| Compound | Symmetry | System | Theory | Remark | Volume per atom [Å³ per atom] | experiment |
|---|---|---|---|---|---|---|
| tetragonal Cd2Se3Zn | I-4m2 | - | r²SCAN | - | 27 | - |
| orthorhombic Co3Hf2NiZr6 | C222 | - | PBE | - | 18 | - |
| tetragonal BaSrTi2O6 (BST 50/50) | P4/mmm | P4/mmm-type order, 33% pairs of dissimilar atoms | rigid-ion Morse (force field) | - | 12 | - |
| LaPd2In | P63/mmc | at 2 GPa | PET-OMat-S (machine-learned potential) | - | 22 | LaPd2In (P63/mmc) at ambient pressure: volume 21.84 Å³/atom (293 K, diffraction) |
| zincblende cadmium monoxide | - | - | PET-MAD-S 1.6 (machine-learned potential) | - | 16 | CdO (Fm-3m): volume 12.95 Å³/atom (diffraction) |
| orthorhombic O6Sb2W | Aea2 | biaxially strained by -3% in the (001) plane | MACE-MPA-0+D3(BJ) (machine-learned potential) | doubtful: it relaxed to a cell whose proportions differ from the given one's by over 8% | 14 | unstrained O6Sb2W (P-1): volume 14.04 Å³/atom (295 K, diffraction) |
| monoclinic HfZrO4 (hafnium zirconate) | C2/m | - | PBE | - | 11 | - |
| tetragonal Ge2STe | P4/mmm | - | r²SCAN | - | 23 | - |
| monoclinic Cd2S3SeSn2 | Pm | - | MACE-MPA-0 (machine-learned potential) | - | 24 | - |
| trigonal LiS2Sc | P3m1 | biaxially strained by -1% in the (0001) plane | SevenNet-0+D3(BJ) (machine-learned potential) | - | 20 | - |
| orthorhombic Ag5In3Sb4 | Pmm2 | - | PET-MAD-S 1.6 (machine-learned potential) | - | 24 | - |
| tetragonal Hf2O8SiTi | I-4m2 | biaxially strained by +1% in the (001) plane | PET-OMat-S+D3(BJ) (machine-learned potential) | - | 12 | - |
| orthorhombic MoRu3Si3Zr2 | Amm2 | - | LDA | - | 15 | - |
| monoclinic Ge5Se4Te | C2/m | P = 2 GPa | LDA | - | 22 | - |
| tetragonal Mn3S2Se | I-4m2 | biaxially strained by -3.6% in the (001) plane | PET-OMat-S (machine-learned potential) | not the ground state | 23 | - |
| hcp Ru | P63/mmc | - | PBEsol | - | 13 | volume 13.55 Å³/atom (diffraction) |